Task: estimate the PBEsol result for Be2Zn3STe4 (R3m).
Answer: effective mass of electrons 0.19 m₀

Task: estimate the r2SCAN result for Be2Ta (P6/mmm, No. 191).
Answer: heat of formation -0.23 eV atom⁻¹

Task: estimate the HSE06 result for KLiS (P-6m2, No. 187).
Answer: calculated Eg^dir 3.661 eV

Experiment gives LaNbO4 (C2/c) a highest zone-centre phonon of 803 cm⁻¹ (at room temperature, by Raman spectroscopy, on a polycrystal).
Q: What does HSE06 give for LaNbO4 (P4/nbm, No. 125) (remark: without LO-TO splitting)?
A: The highest optical phonon frequency at Γ is 810 cm-1.